First-principles data

With DD-RSH-CAM, we obtain for P vacancy in Na4HgP2 (space group R-3m) a (1+/0) thermodynamic transition level above the valence band edge of 1.58 eV, a (1+/0) thermodynamic transition level below the conduction band edge of 0.54 eV, a (0/1-) thermodynamic transition level above the valence band edge of 2.04 eV and a (0/1-) thermodynamic transition level below the conduction band edge of 0.07 eV.
Calculations on Ca at the La position adjacent to Mg at the Al position (Ca(La)–Mg(Al)) in rhombohedral lanthanum aluminate with HSE (remark: the host may rearrange around Ca_La–Mg_Al(+1); a level of Ca_La–Mg_Al may be missing) yield a (1+/0) thermodynamic transition level above the valence band edge of 0.32 eV and a (1+/0) thermodynamic transition level below the conduction band edge of 5.14 eV.
In experiments on CeO2 (Fm-3m), the smallest direct gap is 3.27 eV (cubic fluorite, powder, UV-vis absorption). Calculations on ceria (CeO2) (at the r2SCAN geometry) with G0W0@r2SCAN, plus r2SCAN's shift by spin-orbit coupling yield a computed direct band gap of 3.29 eV.
With r2SCAN+U, we obtain for CrIrO4 (space group I4_1md) an absolute value of the nuclear quadrupole coupling constant of iridium of 446 MHz and a frequency of the uppermost Ir NQR line of 227 MHz.
Calculations on Ni on 6H-SiC(0001) with r²SCAN yield an interfacial energy of 0.94 J/m^2.
With r2SCAN+rVV10 with HSE06 band edges, we obtain for Fd-3m Ca2Nb2O7(110) on Fm-3m PbS(110) (remark: this method missed its lab check) a ΔE_c (film relative to the substrate) of 0.17 eV.
With r2SCAN+rVV10 with HSE06 band edges, we obtain for F at the O position (F(O)) in C18H32CdN6O8 (space group C2) (equilibrated with the material's decomposition phases, lattice site 4c (0.07, 0.29, 0.31)) an E_f(q = +1, E_F = E_VBM) of -0.77 eV.
With HSE, we obtain for W on Hf's site next to interstitial O in monoclinic HfO2 (space group P21/c) (remark: the host may rearrange around W_Hf–O_i(-3); the host may rearrange around W_Hf–O_i(-4)) a (3-/4-) thermodynamic transition level below the conduction band edge of 0.07 eV.
Calculations on full-Heusler YbNi2Sn with r²SCAN yield a density of states at the Fermi level of 1.80 per eV per atom and a γ_bare of 17.00 mJ/(mol K²).
Calculations on Nb at the Mo position (Nb(Mo)) in lutetium molybdate (space group Pbcn) (position 8d, fractional coordinates 0.14, 0.39, 0.38, growth limit with the lowest E_form for this defect) with r2SCAN with HSE06 band edges yield an E_f(q = 0, E_F = E_VBM) of 2.60 eV and an E_f(q = -1, E_F = E_VBM) of 4.60 eV.
Calculations on MgVGe (space group P4/nmm) with r²SCAN (remark: The state that began with all its spins parallel has lost its moments, and lies 51 meV per spin above this order in r2SCAN, which is far less than parallel spins do in the model. So its spins don't follow the model, and none of these values can be relied on) yield a Néel point of 194 K.
With r²SCAN, we obtain for Si (111) with a Co2Si overlayer, with segregated Y an interfacial energy of 0.10 J/m^2.